Computed values

r2SCAN meta-GGA predicts that the (12-32) rhombohedral NdCo12B6 surface (R-3m) has a surface energy of 2.51 J/m².
r2SCAN+rVV10 gives the (10-1) triclinic Ag4Hg3Sn2Se9 surface (P1) a surface energy of 0.34 J/m².
r2SCAN meta-GGA predicts that tetragonal ordered Ga0.5Al0.5P (P-4m2) has a shear modulus of 54 GPa and a Young's modulus of 136 GPa.
r2SCAN meta-GGA gives the (100) surface of Mn17Fe12 (I-43m) a surface energy of 1.98 J/m².
r2SCAN meta-GGA gives A15 Nb3Rh a shear modulus of 95 GPa and a Young's modulus of 248 GPa.
DFT (PBEsol) predicts that orthorhombic NbVCo (Amm2) has a formation energy of -0.19 eV per atom.
r2SCAN meta-GGA gives monoclinic CaNb3O8 (Cm) a volume of 14.4 Å³ per atom.
r2SCAN meta-GGA predicts that Ba2YCu4O8 (Y124) has a largest atomic moment of 0.47 μB, a magnetisation of 0.00 T and a size of the spin polarisation at Fermi level of 0.00 %.
r2SCAN meta-GGA predicts that tetragonal MoMnPt6 (P4/mmm) has a magnetic moment of 0.72 μB per atom.
r2SCAN meta-GGA predicts that H-phase Ti2CS has a formation energy of -1.43 eV per atom.
r2SCAN meta-GGA predicts that monoclinic Mn2V3O8 (C2/m) has a largest atomic moment of 4.03 μB, a magnetisation of 0.00 T and a lead of parallel spins over the best other order of -5 meV per magnetic atom.
r2SCAN meta-GGA gives tetragonal CaPd5Ga2 (I4/mmm) (without spin polarization) a density of 9.26 g/cm³ and a states at Fermi level of 0.346 per eV per atom.
Experiment gives P3N3Br3F3 (Cmc21) a volume of 21.12 Å³/atom (diffraction). r2SCAN+rVV10 gives orthorhombic P3N3Br3F3 (Cmc21) a volume of 19.7 Å³ per atom.
r2SCAN+U predicts that orthorhombic CsMgFeF6 (Imma) has a volume of 15.4 Å³ per atom.
r2SCAN meta-GGA predicts that the (11-1) monoclinic RaPd3P2 surface (C2/m) has a work function of 3.77 eV.
r2SCAN meta-GGA gives trigonal Ba3P2S8 (P-3m1) a magnetic moment of 0.00 μB per atom.
G₀W₀@r2SCAN, before the exciton predicts that CsKTe3 (Cmc21) has a theoretical band gap by G0W0, before the exciton of 1.35 eV.
HSE06 hybrid DFT gives tetragonal Cu2GaBO4 (I-4) a theoretical band gap of 1.58 eV.
r2SCAN+rVV10 predicts that In2VSe4 (P-3m1) has a largest atomic moment of 2.49 μB, a magnetisation of 0.00 T and a lead of parallel spins over the best other order of -1 meV per magnetic atom.
r2SCAN meta-GGA gives rhombohedral Li3AgF6 (R3) a formation energy of -2.36 eV per atom.
r2SCAN+rVV10 gives rhombohedral CdZnSeS (R3m) a shear modulus of 21 GPa and a Young's modulus of 58 GPa.
PBEsol+DMFT at 600 K, paramagnetic gives tetragonal Mg3MnO4 (I4/mmm) a largest instantaneous local moment along one axis by DMFT of 4.84 μB, a paramagnet's largest lasting local moment along one axis by DMFT of 4.82 μB and a gap of the paramagnet by DMFT of 3.56 eV.
r2SCAN meta-GGA predicts that chalcopyrite LiGaTe2 (I-42d) has a magnetic moment of 0.00 μB per atom.
r2SCAN meta-GGA gives the (111) surface of LaAsTe (Pnma) a surface energy of 0.63 J/m².